Calculated properties

r²SCAN run on Rb2KRhCl6 in P-3m1, trigonal, S atom occupying a Cl lattice site, site fraction 1/18 (remark: doubtful) finished: calculated max. energy gap near E_F = 0.832 eV
HSE run on α-manganese dioxide (remark: not the ground state) finished: largest atomic spin magnetic moment = 2.768 μ_B [experimental value: MnO2 (P42/mnm): ordered moment 2.34 μB (for Mn)]
r²SCAN run on BiSb3S3Te3, Sn atom occupying a Bi lattice site in a sheet, site fraction 1/4 (remark: doubtful: this method may have relaxed the cell to another structure than the given one) finished: conduction band minimum below the vacuum level = 5.1 eV
rVV10 run on Pb4SnGeBr12 in C2/m, monoclinic finished: bulk modulus K = 19 GPa